Calculated properties

Formula, Symmetry, Case, measured, Theory, Result
Ca1 O6 Sb2 Ti1, R3, -, -, PBEsol, total (electronic + ionic) dielectric constant 17.7
Nb5 Re1, P4/mmm, -, -, r²SCAN+rVV10, mean atomic volume 17.2 Å3/atom
fluorite-type NiSi2, -, -, formation enthalpy = -94.2 kJ/mol (298 K), vdW-DF-C09, formation energy from the elements -0.38 eV per atom
WRh, Pmma, -, -, optB86b-vdW, formation energy from the elements -0.17 eV per atom
In2GaAlAs4, Cm, on the lattice of In2GaAlSb4, -, r2SCAN, frequency of the lowest Γ-point optical mode (negative values denote imaginary frequencies) 58.03 cm-1
CuAu-I-type MnPt, -, -, -, MS-PBEl, net magnetic moment μ 0.00 Bohr magnetons per atom
CaBe2As2, P-3m1, -, -, r2SCAN, formation energy from the elements -0.76 eV per atom
Cs2HfBr5I, I4mm, +1% uniaxial strain along [110], -, PBEsol, "frequency of the lowest Γ-point optical mode (negative values denote imaginary frequencies) 20.07 cm-1; mean clamped-ion dielectric constant 3.642; n_avg (long-wavelength limit, mean over directions) 1.908"
ordered Ga0.75Al0.25N, P-43m, -, "Ga0.75Al0.25N (alloy, P63mc): band gap = 3.95 eV (film, 106 nm, 300 K, spectroscopic ellipsometry)", GLLB-SC, computed lowest direct bandgap 3.791 eV
Al3 Ca3 In2 Zn1, P-62m, -, -, PBEsol, computed band-gap energy 0.00 eV
Se4 Sn1 Zn2, P-42m, -, -, PBEsol+U, mean atomic volume 24.6 Å3/atom
ordered Zn0.5Hg0.5SnAs2, I-4, -, -, r²SCAN+D3(BJ)+SOC, mean atomic volume 26.3 Å3/atom
Bi1 F1 Te1, R-3m, -, -, PBEsol, conduction-band effective mass 0.14 m_0
Al1 Ca3 O1, Pm-3m, uniaxial strain ∥ [110]: +0.5%, -, SOGGA, frequency of the lowest Γ-point optical mode (negative values denote imaginary frequencies) 148.4 cm-1
I1 S1 Y1, R-3m, -, -, rev-vdW-DF2, computed lowest direct bandgap 2.643 eV
Ag2 Cd1 Ge1 S2 Te2, Fmm2, -, -, LDA, Debye characteristic temperature from elastic data 183.2 K